## SnZnPbMgTe4 in P2/m, #10
DFT (r2SCAN) results
calculated density: 6.588 g/cc
mean NN distance: 3.005 Å
lattice parameter a: 7.544 Å
lattice constant b: 4.324 Å
cell parameter along the c axis: 7.585 Å
conventional unit cell angle β: 109.4 deg

## Al2NiFe in P4/mmm, #123
DFT (r2SCAN) results
calculated density: 6.043 g/cc
mean NN distance: 2.452 Å
lattice parameter a: 2.874 Å
cell parameter along the c axis: 5.605 Å
⟨d⟩ from the Ni site to its 14 NNs: 2.652 Å

## CuAuCl6 in R-3, #148
DFT (r2SCAN) results
calculated density: 4.389 g/cc
mean NN distance: 2.390 Å
lattice parameter a: 6.157 Å
cell parameter along the c axis: 16.36 Å
⟨d⟩ from the Cl site to its 2 NNs: 2.398 Å

## BAl3SbAs3 in P3m1, #156
DFT (r2SCAN) results
calculated density: 4.096 g/cc
mean NN distance: 2.361 Å
lattice parameter a: 3.941 Å
cell parameter along the c axis: 13.21 Å
⟨d⟩ from the B site to its 4 NNs: 2.301 Å

## ordered Zn0.625Hg0.375S in P3m1, #156
DFT (r2SCAN) results
calculated density: 5.637 g/cc
mean NN distance: 2.379 Å
lattice parameter a: 3.921 Å
cell parameter along the c axis: 26.22 Å
⟨d⟩ from the Zn site to its 4 NNs: 2.367 Å

## ZrWSe4 in P2/m
rVV10 results
calculated density: 7.040 g/cc
mean NN distance: 2.628 Å
lattice parameter a: 6.212 Å
lattice constant b: 3.588 Å
cell parameter along the c axis: 6.253 Å
conventional unit cell angle β: 90.12 deg

## ZnCu2Ti in F-43m, #216
DFT (r2SCAN) results
calculated density: 7.645 g/cc
mean NN distance: 2.569 Å
lattice parameter a: 5.933 Å
⟨d⟩ from the Zn site to its 8 NNs: 2.569 Å

## ordered Zr0.25Ti0.75Cu in P4mm, #99
DFT (r2SCAN) results
calculated density: 6.799 g/cc
mean NN distance: 2.606 Å
lattice parameter a: 4.454 Å
cell parameter along the c axis: 6.020 Å
⟨d⟩ from the Cu site to its 14 NNs: 2.824 Å

## IrMoGe in Imma, #74
DFT (r2SCAN) results
calculated density: 13.44 g/cc
mean NN distance: 2.496 Å
lattice parameter a: 4.661 Å
lattice constant b: 5.187 Å
cell parameter along the c axis: 7.374 Å
⟨d⟩ from the Ge site to its 11 NNs: 2.748 Å

## Al2B3P4Sb in R3m
DFT (r2SCAN) results
calculated density: 3.351 g/cc
mean NN distance: 2.117 Å
lattice parameter a: 3.574 Å
cell parameter along the c axis: 44.62 Å
⟨d⟩ from the Sb site to its 4 NNs: 2.235 Å

## Hg2SnSiAs4 in I-4
DFT (r2SCAN) results
calculated density: 6.703 g/cc
mean NN distance: 2.477 Å
lattice parameter a: 6.023 Å
cell parameter along the c axis: 11.58 Å
⟨d⟩ from the Hg site to its 4 NNs: 2.657 Å

## GdNi4In in F-43m
DFT (PBEsol) results
calculated density: 9.964 g/cc
mean NN distance: 2.591 Å
lattice parameter a: 6.965 Å
⟨d⟩ from the Gd site to its 16 NNs: 2.921 Å
observed: a = 7.072 Å (polycrystal, powder X-ray diffraction)

## Hg5S3SeTe in R3m
DFT (r2SCAN) results
calculated density: 7.604 g/cc
mean NN distance: 2.612 Å
lattice parameter a: 4.314 Å
cell parameter along the c axis: 53.07 Å
⟨d⟩ from the Hg site to its 4 NNs: 2.650 Å

## ordered In0.25Ga0.75As in Pm, #6
DFT (r2SCAN) results
calculated density: 5.366 g/cc
mean NN distance: 2.472 Å
lattice parameter a: 6.713 Å
lattice constant b: 4.069 Å
cell parameter along the c axis: 7.064 Å
conventional unit cell angle β: 90.00 deg

## WNb2Mo5 in I4/mmm
DFT (r2SCAN) results
calculated density: 10.90 g/cc
mean NN distance: 2.759 Å
lattice parameter a: 6.374 Å
cell parameter along the c axis: 6.370 Å
⟨d⟩ from the W site to its 8 NNs: 2.759 Å

## CsRb2Au3P2 in R-3m
DFT (r2SCAN) results
calculated density: 6.607 g/cc
mean NN distance: 2.836 Å
lattice parameter a: 6.424 Å
cell parameter along the c axis: 20.18 Å
⟨d⟩ from the P site to its 3 NNs: 2.397 Å

## NiCuAs2 in P-3m1
DFT (r2SCAN) results
calculated density: 7.518 g/cc
mean NN distance: 2.435 Å
lattice parameter a: 3.730 Å
cell parameter along the c axis: 4.989 Å
⟨d⟩ from the As site to its 6 NNs: 2.492 Å

## Cu4Al2Ca in I4/mmm, #139
DFT (r2SCAN) results
calculated density: 5.551 g/cc
mean NN distance: 2.521 Å
lattice parameter a: 6.350 Å
cell parameter along the c axis: 5.167 Å
⟨d⟩ from the Al site to its 10 NNs: 2.632 Å

## AlNi2Mo in P4/mmm, #123
DFT (r2SCAN) results
calculated density: 8.126 g/cc
mean NN distance: 2.504 Å
lattice parameter a: 2.682 Å
cell parameter along the c axis: 6.830 Å
⟨d⟩ from the Ni site to its 14 NNs: 2.713 Å

## Zn3BeTe3S in Cm, #8
DFT (r2SCAN) results
calculated density: 5.248 g/cc
mean NN distance: 2.353 Å
lattice parameter a: 8.219 Å
lattice constant b: 8.253 Å
cell parameter along the c axis: 7.059 Å
conventional unit cell angle β: 125.0 deg

## SnPd2Au in P4/mmm, #123
DFT (PBEsol) results
calculated density: 13.35 g/cc
mean NN distance: 2.827 Å
lattice parameter a: 4.121 Å
cell parameter along the c axis: 3.872 Å
⟨d⟩ from the Pd site to its 12 NNs: 2.856 Å

## GaCo2Ge in Fm-3m, #225, (001) plane strained biaxially by +3%
DFT (r2SCAN) results
calculated density: 8.884 g/cc
mean NN distance: 2.511 Å
shortest bond length from Co to its first coordination sphere: 2.511 Å
d_max from Co to its first coordination shell: 2.511 Å
ε_⊥ (normal to the (001) plane): -2.752 %

## Mg2CdHgZnS5 in Cm
DFT (r2SCAN) results
calculated density: 4.218 g/cc
mean NN distance: 2.425 Å
lattice parameter a: 13.34 Å
lattice constant b: 4.024 Å
cell parameter along the c axis: 9.884 Å
conventional unit cell angle β: 119.3 deg

## Al2S2Te in I4_1md, #109
DFT (r2SCAN) results
calculated density: 3.167 g/cc
mean NN distance: 2.338 Å
lattice parameter a: 7.112 Å
cell parameter along the c axis: 10.19 Å
⟨d⟩ from the Al site to its 4 NNs: 2.368 Å